DFT results

1. rock-salt SnSb (Fm-3m), +2.4% biaxial strain in the (001) plane: PBEsol density 6.782 g/cm³, mean distance to the nearest neighbour 3.028 Å, shortest distance from Sn to its first shell of neighbours 3.028 Å, longest distance from Sn to its first shell of neighbours 3.118 Å, strain normal to the (001) plane -0.553 %; vs experiment: unstrained SnSb (B1, Fm-3m): density = 6.94 g/cm³
2. Cd1 Pb1 S5 Sn2 Zn1 (I4mm): PBE density 5.546 g/cm³, mean distance to the nearest neighbour 2.590 Å, lattice constant a 4.091 Å, lattice constant c 28.00 Å, mean distance from the Zn site to its 6 nearest neighbours 2.721 Å
3. Fe1 Ni1 Pt2 (Pmmm): PBE density 15.31 g/cm³, mean distance to the nearest neighbour 2.663 Å, lattice constant a 2.719 Å, lattice constant b 3.682 Å, lattice constant c 5.468 Å, mean distance from the Fe site to its 12 nearest neighbours 2.690 Å; vs experiment: Fe1 Ni1 Pt2 (ferronickelplatinum, P4/mmm): density = 15.39 g/cm³ (calculated from X-ray cell)
4. La1 Si2 Zn3 (P6/mmm), started as P63/mcm: r²SCAN density 5.975 g/cm³, mean distance to the nearest neighbour 2.684 Å, lattice constant a 5.595 Å, lattice constant c 4.011 Å, shortest distance from Zn to another atom 2.575 Å
5. F1 Ge2 N1 (Pmn2$_1$): rev-vdW-DF2 density 5.039 g/cm³, mean distance to the nearest neighbour 2.058 Å, lattice constant a 3.180 Å, lattice constant b 8.784 Å, lattice constant c 4.206 Å, mean distance from the F site to its 2 nearest neighbours 2.127 Å
6. rock-salt SrO: r²SCAN density 4.982 g/cm³, mean distance to the nearest neighbour 2.585 Å, lattice constant a 5.170 Å, mean distance from the O site to its 6 nearest neighbours 2.585 Å; vs experiment: density = 4.99 g/cm³ (rock salt, 300 K, X-ray density), a = 5.15 Å (rock salt)
7. As2 Ga1 In1 (P3m1): PBEsol density 5.459 g/cm³, mean distance to the nearest neighbour 2.502 Å, lattice constant a 4.142 Å, lattice constant c 6.848 Å, mean distance from the As site to its 4 nearest neighbours 2.548 Å
8. Al1 Ga1 P1 Sb1 (Pm): PBEsol density 4.281 g/cm³, mean distance to the nearest neighbour 2.428 Å, lattice constant a 5.757 Å, lattice constant b 4.093 Å, lattice constant c 8.212 Å, β of the conventional cell 90.05 °
9. hcp Cd: PBE density 8.180 g/cm³, mean distance to the nearest neighbour 3.068 Å, lattice constant a 3.068 Å, lattice constant c 5.597 Å, mean distance from the Cd site to its 12 nearest neighbours 3.190 Å; vs experiment: density = 8.6 g/cm³ (hcp, 298 K), a = 2.979, c = 5.617 Å (hcp, 298 K)
10. CsMo2Se6 (Fd-3m): PBE density 4.520 g/cm³, mean distance to the nearest neighbour 2.684 Å, lattice constant a 13.29 Å, mean distance from the Mo site to its 6 nearest neighbours 2.505 Å
11. L12 Fe$_3$Ge, -1% uniaxial strain along [110]: PBEsol density 8.597 g/cm³, mean distance to the nearest neighbour 2.518 Å, shortest distance from Fe to its first shell of neighbours 2.518 Å, longest distance from Fe to its first shell of neighbours 2.547 Å, mean transverse strain 0.340 %
12. Fe (Fm-3m): PBEsol (remark: doubtful) density 9.423 g/cm³, mean distance to the nearest neighbour 2.405 Å, lattice constant a 3.402 Å, mean distance from the Fe site to its 12 nearest neighbours 2.405 Å; vs experiment: Fe (Fm-3m): a = 3.577 Å (nanostructure); Fe (Im-3m): density = 7.8 g/cm³ (99.98% pure)
13. HfWO5 (Pmn21): PBEsol density 7.430 g/cm³, mean distance to the nearest neighbour 1.893 Å, lattice constant a 3.834 Å, lattice constant b 3.903 Å, lattice constant c 13.21 Å, mean distance from the Hf site to its first shell of neighbours 1.966 Å
14. Co1 Ni1 Pt2 Si4 (Pm): r²SCAN density 9.626 g/cm³, mean distance to the nearest neighbour 2.319 Å, lattice constant a 5.275 Å, lattice constant b 3.459 Å, lattice constant c 5.864 Å, β of the conventional cell 90.52 °
15. Au1 Cu1 Pt1 Sn1 (F-43m): PBE density 14.08 g/cm³, mean distance to the nearest neighbour 2.802 Å, lattice constant a 6.471 Å, mean distance from the Au site to its 8 nearest neighbours 2.802 Å
16. AlNi (R-3m): PBEsol density 5.828 g/cm³, mean distance to the nearest neighbour 2.482 Å, lattice constant a 2.702 Å, lattice constant c 11.58 Å, mean distance from the Ni site to its 12 nearest neighbours 2.592 Å; vs experiment: AlNi (Pm-3m): density = 5.86 g/cm³
17. Ba1 K1 Nb1 O6 Zr1 (F-43m), +0.8% biaxial strain in the (001) plane: PBEsol density 5.470 g/cm³, mean distance to the nearest neighbour 2.188 Å, shortest distance from Ba to its first shell of neighbours 2.899 Å, longest distance from Ba to its first shell of neighbours 2.916 Å, strain normal to the (001) plane -0.364 %
18. HfGeSiO6 (P2): PBE density 3.707 g/cm³, mean distance to the nearest neighbour 1.715 Å, lattice constant a 5.387 Å, lattice constant b 6.173 Å, lattice constant c 5.686 Å, β of the conventional cell 117.3 °
19. As1 Lu3 Se3 (R3m): r²SCAN density 8.313 g/cm³, mean distance to the nearest neighbour 2.765 Å, lattice constant a 8.680 Å, lattice constant c 7.684 Å, mean distance from the Lu site to its 14 nearest neighbours 3.410 Å
20. Mo3 Nb1 Se8 (Pmm2): PBE+D3(BJ) density 7.031 g/cm³, mean distance to the nearest neighbour 2.536 Å, lattice constant a 3.315 Å, lattice constant b 12.56 Å, lattice constant c 5.745 Å, mean distance from the Nb site to its 6 nearest neighbours 2.564 Å
21. As2 B3 Ga1 N2 (Amm2): PBEsol density 5.170 g/cm³, mean distance to the nearest neighbour 1.807 Å, lattice constant a 3.165 Å, lattice constant b 6.239 Å, lattice constant c 9.110 Å, mean distance from the As site to its 4 nearest neighbours 2.084 Å
22. Br6 Cd1 Ge1 (R3): PBE+D3(BJ) density 4.667 g/cm³, mean distance to the nearest neighbour 2.551 Å, lattice constant a 6.685 Å, lattice constant c 18.33 Å, mean distance from the Ge site to its 6 nearest neighbours 2.520 Å
23. Pb3SSeTe (Imm2): PBE density 5.700 g/cm³, mean distance to the nearest neighbour 2.960 Å, lattice constant a 4.922 Å, lattice constant b 4.934 Å, lattice constant c 20.64 Å, mean distance from the Pb site to its 4 nearest neighbours 3.009 Å
24. O8 Si2 Sn1 Ti1 (Pmmm): PBEsol density 5.033 g/cm³, mean distance to the nearest neighbour 1.848 Å, lattice constant a 2.882 Å, lattice constant b 6.301 Å, lattice constant c 6.372 Å, mean distance from the Ti site to its 6 nearest neighbours 1.923 Å